DFT results

At the MACE-MPA-0 (machine-learned potential) level, cubic LaScO₃ shows a formation enthalpy of -3.5 eV/atom.
According to r²SCAN+rVV10, Mg3Tm (Pm-3m) has a magnetic moment per atom of 0.4 μB/atom.
At the DFT (LDA) level, WO₂F₂ (tungsten difluoride dioxide) (#26) (+2% biaxial strain in the (100) plane) (remark: doubtful) shows a conduction-band effective mass of 0.83 m_0.
At the rVV10 level, In₇Au₄Sb (#38) (at 4 GPa) shows an electronic density of states near the Fermi level (within about 0.4 eV) of 0.311 states/eV per atom.
According to DFT-r2SCAN, CsGeCl₃ (cesium germanium trichloride) (#160) has a hole eff. mass (directional harmonic avg.) of 0.283 m_0.
According to DFT-PBEsol, TiC (titanium carbide) (#156) has a cell volume per atom of 11 Å³/atom. In experiments on TiC (Fm-3m), the volume is 10.13 Å³/atom (diffraction).
At the DFT-PBEsol level, AlNiZr (#189) (-1.5% biaxial strain in the (0001) plane) shows a cell volume per atom of 16 Å³/atom.
At the RPBE level, MgSnSeTe (#156) shows a hole eff. mass (directional harmonic avg.) of 0.348 m_0.
According to PET-MAD-S 1.6 (machine-learned potential), Rh (rhodium metal) has a cell volume per atom of 14 Å³/atom. Experimentally, it has a volume of 13.75 Å³/atom (diffraction).
According to PBE+D3(BJ), Ga₂TeSe (#187) has a cell volume per atom of 27 Å³/atom.
At the PBE+U level, NiFe₃P₄O₁₆ (#6) shows a length of lattice vector a of 4.868 Å, a unit-cell edge length b of 5.866 Å, a lattice constant c of 9.948 Å and an angle β between the conventional lattice vectors a and c of 90.20 deg.
At the DFT-HSE06 level, Al₃ScN₄ (#215) (on the lattice of GaAl3N4) shows a theoretical lowest direct bandgap of 4.970 eV.
According to DFT-PBE, Hf₂LaNaO₆ (#38) (at 4 GPa) has a hole eff. mass (directional harmonic avg.) of 1.415 m_0.
At the DFT-PBEsol level, H₂CdGeO₄ (#6) (-2% biaxial strain in the (001) plane) shows a cell volume per atom of 9 Å³/atom.
At the PET-OMat-S (machine-learned potential) level, Y₂CaGe₂ (#127) shows a cell volume per atom of 25 Å³/atom.
At the DFT-PBEsol level, wurtzite gallium phosphide (-0.75% biaxial strain in the (0001) plane) shows a hole eff. mass (directional harmonic avg.) of 0.263 m_0, a strain energy of 1.446 meV/atom and a direction-averaged in-plane stress σ_ip (positive for tension) of -1.553 GPa. Experiment gives unstrained GaP (F-43m) a hole mass of 0.67 m_e (300 K).
At the DFT-PBE level, Al₄MgCdO₈ (#216) (remark: doubtful) shows a hole eff. mass (directional harmonic avg.) of 1.070 m_0.
At the DFT-r2SCAN level, Mg₃AuAg₂Y₃ (#38) shows an electronic density of states near the Fermi level (within about 0.2 eV) of 0.883 states/eV per atom.
According to PBE0@PBE, Al₅GaAs₆ (#6) (on the lattice of GaAl5P6) has a theoretical lowest direct bandgap of 2.502 eV.
According to DFT-PBEsol, PtCo₂Si₆ (#164) has a formation enthalpy of -0.5 eV/atom.
At the DFT-PBEsol level, TiSnPb₂O₆ (#14) shows a d_min(Pb–any atom) of 2.533 Å.
At the SCAN level, Au₂SrAs₂ (#129) shows an electronic density of states near the Fermi level (within about 0.2 eV) of 0.340 states/eV per atom.
At the HSE06@PBE level, K5RbS6 (Amm2) shows a theoretical bandgap of 2.5 eV.
At the DFT-PBEsol level, Si₂CGe (#8) (remark: doubtful: the k-mesh, or the interpolation on it, may be too coarse) shows an electronic density of states near the Fermi level (within about 0.2 eV) of 0.142 states/eV per atom.